Computed values

r²SCAN+rVV10 gives C12H11IN2S (space group Cc) an effective electron mass at 14° to the [101] direction of 3.8 mₑ, an effective electron mass at 4° to the [10−1] direction of 5.9 mₑ and an electron m* (∥ b) of 25 mₑ.
r²SCAN+rVV10 predicts that Bi2Sn3 (space group Immm) has an average Bader charge of Sn of 0.08 e and an average Bader charge of Bi of -0.12 e.
r²SCAN+rVV10 gives BiCl8Ge2Rb (space group P-1) a mean energy of the filled germanium 4s states measured from the valence band edge of -5.44 eV, a number of 4p electrons per germanium atom in filled states of 1.6, a number of 3p electrons per chlorine atom in filled states of 5.4 and a mean energy of the filled chlorine 3p states measured from the valence band edge of -2.27 eV.
r²SCAN+U predicts that AcCo4O8 (space group C2/m) has a hole mass 18° off the bc-plane normal of 1.9 mₑ, a m*h,b of 2.4 mₑ and a hole eff. mass (18° from c) of 4.1 mₑ.
r2SCAN predicts that AuBaGa2Zn (space group I-4m2) has a CIELAB lightness L* of 82, an a* value of -6, a colour coordinate b* of 10 and a colour coordinate C* (CIELAB) of 11.
r²SCAN+rVV10 gives Ge2Se3SiY6 (space group C2/m) a σ_abs/V for a small spherical nanoparticle in water at λ = 400–700 nm of 16 μm²/μm³ and a σ_abs/V for a small spherical nanoparticle in water at λ = 700–1350 nm of 6.6 μm²/μm³.
r2SCAN gives LaNiOP (space group P4/nmm) a ħω_p (intraband, unscreened) of 4.00 eV, a lowest of the three principal unscreened plasma energies of 0.40 eV, a lowest volume plasmon energy Ep of 1.30 eV, a transparency bandwidth above the plasmon resonance of 0.00 eV, an αs (opaque sample) of 60 % and a luminous transmittance T_lum for a 10 nm thin film of 57 %.
r2SCAN gives BaMg3Zn2 (space group C2/m) a 46 component of the elastic stiffness tensor in Voigt notation of -2.0 GPa.
r2SCAN gives Ag3In (space group I4/mmm) an atomic volume of 18 Å^3/atom. In experiments on Ag3In (Pm-3m), the volume is 17.79 Å³/atom (diffraction).
r2SCAN predicts that CoPtZn2 (space group Fm-3m) has an interband ε2 at 0.5 eV of 35, an interband ε2 at 0.75 eV of 47, an interband ε2 at 1 eV of 58, an interband ε2 at 1.25 eV of 42, an interband ε2 at 1.5 eV of 31 and an interband ε2 at 2 eV of 16.
r2SCAN gives BiLi2O6Pa (space group R-3) an absolute value of eQV_zz/h at the oxygen nucleus of 5.75 MHz and a highest-frequency O NQR line of 1.72 MHz.
r2SCAN predicts that ordered Hf0.5Ti2.5Zn2 (space group P4/mmm) has a real part of the dielectric function at 633 nm of -2.5 and an Im(ε) at 633 nm of 22.